Simulation summary

Calculations on BaMg<sub>4</sub>SnSb<sub>2</sub> (space group #166) with DFT-HSE06 yield a calculated VBM–CBM gap of 0.69 eV.
With r2SCAN+U, we obtain for Li<sub>2</sub>NiAlO<sub>4</sub> (space group #13) a magnetic moment per atom of 0.00 Bohr magnetons per atom.
Calculations on Sm<sub>3</sub>ZrSb<sub>5</sub> (space group #193) with the free ion's multiplets yield an effective paramagnetic moment μ<sub>eff</sub> of the isolated f-electron ion at 300 K of 1.6 μB.
Calculations on TlAlF<sub>4</sub> (space group #140) with r2SCAN+rVV10 yield an average volume per atom of 13.4 Å3/atom. In experiments on it, the volume is 14.11 Å³/atom (diffraction).
Calculations on K<sub>2</sub>MnBH<sub>6</sub> (space group #164) with DFT-r2SCAN yield an average volume per atom of 10.8 Å3/atom.
With DFT-r2SCAN, we obtain for MnNiSn (space group #216) a ρ<sub>calc</sub> of 7.52 g cm⁻³, a ΔE vs. competing phases of -5 meV atom⁻¹, a cohesive energy of 3.91 eV per atom and a total DOS at the Fermi energy of 0.60 per eV per atom.
Calculations on NaScTi2O6 (space group P21/m) (no spin) with DFT-r2SCAN yield a ρ<sub>calc</sub> of 4.16 g cm⁻³ and a cohesive energy of 6.41 eV per atom.
Calculations on EuB2O4 (space group C2/c) (U: 5, valence: 2) with r2SCAN+U, with Eu²⁺ and U = 5 eV yield an E<sub>g</sub> (r2SCAN+U, 4f electrons included) of 2.53 eV.
Calculations on NaNb(AsO4)2 (space group C2/m) with r2SCAN+rVV10 yield a modulus of rigidity of 32.3 GPa and a Young's modulus of 78.4 GPa.
Calculations on PrBi7 (space group P4/nmm) with DFT-r2SCAN yield an average volume per atom of 35.1 Å3/atom.
Calculations on NaBeBO<sub>3</sub> (space group #2) with DFT-r2SCAN yield an average volume per atom of 9.7 Å3/atom.
With DFT-r2SCAN, we obtain for RbSrBi (space group #129) a ρ<sub>calc</sub> of 4.40 g cm⁻³, a ΔE vs. competing phases of 14 meV atom⁻¹ and a cohesive energy of 2.48 eV per atom.
Calculations on EuSO3 (space group P21/m) with r2SCAN+U, with Eu²⁺ and U = 5 eV yield an E<sub>g</sub> (r2SCAN+U, 4f electrons included) of 2.89 eV.
With r2SCAN+U, we obtain for Co<sub>19</sub>O<sub>20</sub> (space group #1) a magnetic moment per atom of 0.23 Bohr magnetons per atom.
Calculations on CsAl<sub>2</sub>F<sub>7</sub> (space group #10) with r2SCAN0 yield an average volume per atom of 14.7 Å3/atom.
With DFT-r2SCAN, we obtain for BaRh<sub>2</sub>SnGe (space group #129) a calculated VBM–CBM gap of 0.00 eV.